First-principles data

- L10 NiFe [P4/mmm]: MEAM (force field) C44 81.32 GPa, Poisson's ratio from the Hill-averaged bulk and shear moduli 0.326, longitudinal acoustic velocity (polycrystalline average) 5.761 km/s, transverse sound velocity v_t of the polycrystalline aggregate 2.929 km/s, θ_D from the mean sound velocity 432.9 K; vs measured: NiFe (alloy, Fm-3m): Debye temperature 419 K (from elastic constants, from low-temperature single-crystal elastic constants)
- tetragonal barium molybdate(VI): PBEsol static dielectric constant ε_0 10.1; vs measured: static permittivity 9.84 (microwave dielectric measurement)
- MoAsI [R3m]: PBE+D3(BJ) DOS within ~0.2 eV of E_F 0.240 states/eV per atom, mean carrier speed at the Fermi energy 3.524 10⁵ m/s
- TiPtNi2Si4 [Pm], external pressure of 10 GPa: LDA calculated band-gap energy 0.00 eV
- VWSe2Te2 [P3m1]: rev-vdW-DF2 heat of formation -0.39 eV per atom
- L12 Au3Ag [Pm-3m]: WC (remark: doubtful) DOS within ~0.2 eV of E_F 0.268 states/eV per atom, mean carrier speed at the Fermi energy 10.09 10⁵ m/s
- ordered Mg0.75Zn0.25O [Pm-3m]: PET-OMat-S (machine-learned potential) (remark: without LO-TO splitting) highest phonon wavenumber at q = 0 (without LO–TO splitting) 503 cm^-1
- In3AlGa2N6 [P31m]: GW (G0W0@PBEsol) calculated band-gap energy 0.96 eV
- HfZrTiN3 [Imm2], (001) in-plane biaxial strain of -1.6%: PET-MAD-S 1.6 (machine-learned potential) average volume per atom 11.0 A^3/atom
- ScAlGa2O6 [R3]: r²SCAN average volume per atom 10.0 A^3/atom
- In3GaTeSe3 [P3m1], +1.5% shear strain between [11-20] and [1-100]: GLLB-SC calculated E_g^dir 0.492 eV
- CrNbS2O10 [P4]: LAK total magnetic moment per atom 0.16 μ_B/atom
- Ti3VO8 [P-4m2], -0.8% uniaxial deformation along [001]: PBE average volume per atom 11.5 A^3/atom
- ordered HgSe0.8Te0.2 [I-4m2], +1% uniaxial deformation along [100]: PBEsol total energy per atom referenced to zero strain 0.373 meV/atom, uniaxial tensile stress (negative in compression) 0.409 GPa
- NaMgAs [P4/nmm], +2.4% biaxial strain in the (001) plane: revPBE+D3(BJ) frequency of the lowest Γ-point optical mode (negative values denote imaginary frequencies) 93.47 cm^-1
- Y2MnCoO6 [P-6m2], +2% biaxial (11-20) strain at constant perpendicular cell length: r²SCAN (remark: not the ground state) total magnetic moment per atom 0.77 μ_B/atom
- TiRu2Al [P4/mmm]: PBEsol average volume per atom 13.7 A^3/atom
- h-boron nitride: r2SCAN+rVV10 average volume per atom 8.8 A^3/atom; vs measured: volume 9.04 Å³/atom (diffraction)
- BaSc2SnO6 [R32], at 4 GPa: PBEsol a-axis lattice constant 5.629 angstrom, c-axis lattice parameter 14.07 angstrom, crystal density 5.703 g/cm3, avg. NN distance r_NN 2.041 angstrom, shortest center-to-vertex distance in the O coordination polyhedron 1.989 angstrom, maximum distance from O to its first-shell neighbors 2.203 angstrom
- ordered AlAs0.8Sb0.2 [I-4m2], (001) in-plane biaxial strain of +0.5%: HSEsol calculated band-gap energy 1.76 eV
- ordered W0.5Mo0.5Se2 [P-6m2], (0001) in-plane biaxial strain of +0.75%: PBE+D3(BJ) (remark: doubtful) mean electronic dielectric constant ε_∞ 13.79, directionally averaged long-wavelength refractive index 3.713
- Mn3Sn [P63/mmc], (0001) in-plane biaxial strain of +0.8%: PET-OMat-S (machine-learned potential) average volume per atom 13.3 A^3/atom
- PtSn4 [Ccce], (001) in-plane biaxial strain of +1.5%: PBEsol average volume per atom 23.8 A^3/atom; vs measured: unstrained PtSn4 (Ccce): volume 23.39 Å³/atom (diffraction)
- ordered NbS0.5Se1.5 [P3m1]: GFN1-xTB (tight binding) (remark: without LO-TO splitting) highest phonon wavenumber at q = 0 (without LO–TO splitting) 319 cm^-1
- RuCS [Pmn21], (100) in-plane biaxial strain of -2.4%: PBE maximum distance from S to its first-shell neighbors 1.737 angstrom, strain along the (100) plane normal 1.808 %
- AuNiIn8 [C222]: PBE average volume per atom 24.4 A^3/atom
- LaVB2 [Pnma]: PBE a-axis lattice constant 5.689 angstrom, unit-cell parameter b 4.214 angstrom, c-axis lattice parameter 10.47 angstrom
- Pb3GeO4 [Cm]: rev-vdW-DF2 crystal density 8.166 g/cm3, avg. NN distance r_NN 2.159 angstrom, a-axis lattice constant 5.675 angstrom, unit-cell parameter b 5.642 angstrom, c-axis lattice parameter 9.631 angstrom, conventional unit-cell parameter β 90.49 deg
- Cu2NiSn [Pmmn]: PBEsol a-axis lattice constant 4.273 angstrom, unit-cell parameter b 5.232 angstrom, c-axis lattice parameter 4.746 angstrom, crystal density 9.531 g/cm3, avg. NN distance r_NN 2.579 angstrom, shortest center-to-vertex distance in the Ni coordination polyhedron 2.608 angstrom
- CoNi [P4/mmm], +1.5% biaxial strain in the (001) plane, other dimensions held: PBEsol (remark: doubtful) total energy per atom referenced to zero strain 6.912 meV/atom
- ordered W0.5Mo0.5 [Cmmm], (010) in-plane biaxial strain of +0.75%: PET-OMAD-S (machine-learned potential) average volume per atom 15.6 A^3/atom
- MnCo [P-6m2]: LDA average volume per atom 9.7 A^3/atom